Simulation summary

At the r²SCAN level, ZnAl₂SiN₄ [P2₁] (spin-restricted) shows a mass per unit volume of 4.08 g/cm³ and an E_coh per atom of 5.35 eV per atom.

At the r²SCAN level, the (10-14) facet of Ba₂SbI [R-3m] shows an E_surf of 0.3 J/m².

According to r²SCAN, SrReO₃ [Cmc2₁] has a cell volume per atom of 13 Å³ per atom.

At the HSE level, Mg₃In₂Te₆ [C2] shows a computed direct gap E_g^dir of 1.88 eV.

At the r²SCAN level, MgScZrN3 [C2/m] shows a cell volume per atom of 11 Å³ per atom.

As measured, TeO2 (P41212) has a volume of 14.66 Å³/atom (diffraction). According to r²SCAN+rVV10, tellurium dioxide [C2/c] has a cell volume per atom of 15 Å³ per atom.

According to r²SCAN, Mg3RuO5 [Pmn21] has a magnetic moment per atom of 0.0 Bohr magnetons per atom.

At the r²SCAN level, the (001) surface of BaMgSbF [P4/nmm] shows an E_surf of 0.7 J/m².

According to r²SCAN, Cd2MnO4 [I4/mmm] has an E_f of -1.5 eV per atom.

According to r²SCAN+rVV10, Au₅Ge₂As₃ [P2₁] has a magnetic moment per atom of 0.0 Bohr magnetons per atom.

According to r²SCAN+rVV10, Pt₃Te [I4/mmm] (spin-restricted) has a mass per unit volume of 15.42 g/cm³, an E_coh per atom of 5.32 eV per atom and a density of states at the Fermi level of 0.799 per eV per atom.

According to r²SCAN, Cu2RuO5 [C2/c] has an E_f of -0.8 eV per atom.

According to r²SCAN, Co₃PdCu₄Be₂ [P4/mmm] has a mass per unit volume of 8.59 g/cm³, an energy relative to competing phases of 124 meV per atom, an E_coh per atom of 4.18 eV per atom and a density of states at the Fermi level of 0.54 per eV per atom.

According to r²SCAN+rVV10, Co₂RhBi₃ [P6₃/mcm] has a max. atomic moment of 1.55 μB, a μ_0M of 0.26 T, a magnitude of the spin polarization at the Fermi level of 8 % and a lowest energy among non-FM spin configurations, referenced to FM of 43 meV per magnetic atom.

According to r²SCAN, the (0001) surface of Co2Si3 [P-3m1] (no spin) has a work function Φ of 4.8 eV.

According to r²SCAN+U, Li₂₄Ni₉Ge₂O₂₅ [P-31m] (remark: the magnetic order is undecided) has a magnetic moment per atom of 0.1 Bohr magnetons per atom.

At the r²SCAN+U level, LiCuO₂ [R-3m] shows a mass per unit volume of 4.98 g/cm³ and an energy relative to competing phases of 9 meV per atom.

According to r²SCAN, WMn₂B₂ [Amm2] has an E_f of -0.3 eV per atom.

According to r²SCAN+rVV10, Sr₂SnC₃ [P-1] has a mass per unit volume of 3.81 g/cm³, an energy relative to competing phases of 75 meV per atom, an E_coh per atom of 5.39 eV per atom and a density of states at the Fermi level of 0.19 per eV per atom.

According to r²SCAN+U, Cu5CoSc6O13 [Amm2] has a mass per unit volume of 4.56 g/cm³ and an energy relative to competing phases of 39 meV per atom.

According to r²SCAN, YCo₃Si [P4/nmm] has a mass per unit volume of 6.55 g/cm³, an energy relative to competing phases of 15 meV per atom, an E_coh per atom of 5.01 eV per atom and a density of states at the Fermi level of 0.69 per eV per atom.

At the r²SCAN level, Co₃RhSi₂ [P-62m] shows a mass per unit volume of 8.04 g/cm³, an energy relative to competing phases of 58 meV per atom, an E_coh per atom of 5.22 eV per atom and a density of states at the Fermi level of 0.41 per eV per atom.

According to r²SCAN, WMo₃N₆ [R3] has a cell volume per atom of 11 Å³ per atom.

According to r²SCAN, Rb2SrBeH6 [P21] has an E_f of -0.4 eV per atom.

According to HSE, K2Mg3SiAs4 [C222] has a computed direct gap E_g^dir of 2.01 eV and a computed band gap including spin-orbit coupling of 1.57 eV.

According to r²SCAN, CoNi₂Ge₂ [Pmn2₁] has a cell volume per atom of 13 Å³ per atom.

According to r²SCAN+rVV10, Mo₇Se₂₀ [P3] has an E_f of -0.5 eV per atom.

According to r²SCAN, Sr₃V₂MoGe₃ [P2₁/m] has a cell volume per atom of 24 Å³ per atom.

At the r²SCAN level, WFeB [Pnma] (spin-restricted) shows a bulk modulus B of 356 GPa.

According to r²SCAN, Sr₂CrOsO₆ [R-3] has a cell volume per atom of 12 Å³ per atom.

According to r²SCAN, BaHfWO₆ [Pnma] has a mass per unit volume of 6.73 g/cm³ and an E_coh per atom of 6.83 eV per atom.

At the r²SCAN level, the (1 0 4) facet of iron monosilicide [P2₁/c] shows an E_surf of 2.0 J/m².